Computed values

## Li8GeO6 (space group P63cm)
DFT (r2SCAN) results
magnetization M: 0.00 μB/atom

## Sr8Al12SbO24I (space group P-43m)
DFT (r2SCAN) results
magnetization M: 0.00 μB/atom

## WSiO5 (space group P4/n)
r2SCAN+U+rVV10 results
crystallographic density Dx: 5.97 g cm⁻³
energy relative to competing phases: 15 meV per atom

## GdNi3 (space group P6_3/mmc)
DFT (r2SCAN) results
average volume per atom: 14.3 Å³ per atom
measured: GdNi3 (R-3m): volume 14.70 Å³/atom (diffraction)

## Y5Ta2O12 (space group C2/m)
r2SCAN+rVV10 results
compression modulus: 168 GPa

## PbSn2Te4 (space group R-3m)
r2SCAN+rVV10 results
elastic shear modulus: 12 GPa
Young's modulus: 32 GPa

## Cs16Li16Co7O29(BO3) (space group P1)
r2SCAN+U results
remark: the magnetic order is undecided
magnetization M: 0.08 μB/atom

## Nb3Cd (space group P4/nmm)
DFT (r2SCAN) results
theoretical band gap: 0.00 eV

## actinium (space group Fm-3m)
DFT (r2SCAN) results
average volume per atom: 46.3 Å³ per atom

## AgAl5S8 (space group P-42m)
r2SCAN+rVV10 results
average volume per atom: 21.3 Å³ per atom

## cubic antiperovskite Mg3SbN
hybrid DFT (HSE06) results
theoretical band gap: 1.41 eV
measured: Mg3SbN (Pm-3m): smallest direct gap 1.3 eV (film, 295 K, optical absorption onset)

## Rb2Na (space group P63/mmc), (10-10) surface
r2SCAN+rVV10 results
surface energy σ: 0.07 J/m2